v2-sregTM predicts that Ga2AlPAs2 (space group P3m1, no. 156) (at 8 GPa) has a theoretical smallest direct gap of 2.000 eV.
r²SCAN gives PdCuZn2 (space group Pmmn, no. 59) a volume of 13.3 Å³/atom.
MACE-MPA-0 (machine-learned potential) gives Rh2ZnAl (space group Fm-3m) (-1% uniaxial strain along [001]) a volume of 13.6 Å³/atom.
rVV10 gives ordered Ba1.25Sr0.75Au (space group Cm, no. 8) a theoretical band gap of 0.00 eV.
PBEsol predicts that Cu4SO3 (space group I-42m) has a density of states within about 0.4 eV of the Fermi level of 0.503 states/eV per atom, a highest zone-centre vibration of the computed cell of 515.5 cm⁻¹ and an energy of mixing from CuO and CuS in the P42/mmc structure of 63.39 meV/atom.
r²SCAN gives ordered Hf1.5Ti0.5Rh (space group P4mm, no. 99) ((001) biaxial strain, ε = -2.25%) a density of states within about 0.2 eV of the Fermi level of 0.559 states/eV per atom, an energy relative to the unstrained cell of 11.66 meV/atom and a mean in-plane stress, positive in tension of -4.854 GPa.
rVV10 gives Ca3Sc4O9 (space group R3, no. 146) (remark: doubtful: it includes the strain energy of another functional's geometry) a formation energy of -3.51 eV/atom.
PBEsol gives AgInSb (space group Ima2, no. 46) (remark: doubtful: the k-mesh, or the interpolation on it, may be too coarse) a density of states within about 0.4 eV of the Fermi level of 0.401 states/eV per atom.
HSE06 predicts that K2BaW2O8 (space group R-3m, no. 166) has a volume of 17.8 Å³/atom.
LDA predicts that V5Ga (space group P2/m, no. 10) has a density of states within about 0.4 eV of the Fermi level of 1.077 states/eV per atom.
HSE06 gives BaWN3 (space group C2/m) a theoretical smallest direct gap of 2.094 eV.
r²SCAN predicts that L12 TiCo3 (space group Pm-3m, no. 221) ((001) biaxial strain, ε = +1.5%) (remark: doubtful) has a theoretical band gap of 0.00 eV.
GLLB-SC predicts that CsKBe2Br6 (space group Cm, no. 8) (ε_biax = +1.5% in the (100) plane, all other strains zero) has a theoretical smallest direct gap of 8.255 eV.
PBEsol predicts that wolframite InTaO4 (space group P2/c) (+4.5% shear strain between [100] and [010]) (remark: without LO-TO splitting) has a highest zone-center phonon of 805 cm-1. As measured, unstrained InTaO4 (P2/c) has a highest zone-centre phonon of 829 cm⁻¹ (powder, Raman scattering).
LDA gives Cs2KInBrCl3 (space group Pm, no. 6) (remark: doubtful: it includes the strain energy of another functional's geometry) an energy of mixing from Cs2KInBr4 and Cs2KInCl4 in the P2/m structure of 4.228 meV/atom.
GFN1-xTB (tight binding) predicts that SnW4S3Se7 (space group P3m1, no. 156) has a bulk modulus of 69 GPa.
r²SCAN gives Y3ZnAl2 (space group P4/mmm, no. 123) a volume of 23.2 Å³/atom.
LAK gives silver indium telluride (AgInTe2) (space group P-4m2, no. 115) a formation energy of -0.43 eV/atom. In the lab, AgInTe2 (I-42d) shows a formation enthalpy of -123 kJ/mol, or -0.3187 eV/atom.
LDA gives manganese(II) oxide (MnO) (space group Cmc2_1, no. 36) a magnetic moment of 0.00 μB/atom.
HISS gives AlIn2Te2S2 (space group Cm, no. 8) a theoretical band gap of 0.00 eV.
PBEsol gives MoCo4Rh2Ga (space group P4/mmm, no. 123) a density of states within about 0.4 eV of the Fermi level of 1.127 states/eV per atom, a shear modulus (Hill average) of 132.2 GPa, a Young's modulus (Hill average) of 338.9 GPa, an elastic constant C11 of 465.8 GPa, an elastic constant C12 of 114.4 GPa and an elastic constant C13 of 195.5 GPa.
SCAN+rVV10 predicts that ordered W0.5Mo0.5Te2 (space group Cmm2, no. 35) has a volume of 26.0 Å³/atom.
vdW-DF-cx predicts that Na3CrH6 (space group R-3) has a largest spin moment on one atom of 2.605 μB.
PBEsol predicts that GaAl3 (space group C2/m) has an electron-phonon coupling constant λ of 0.576 and an electrons' mean free path at 300 K of 13.79 nm.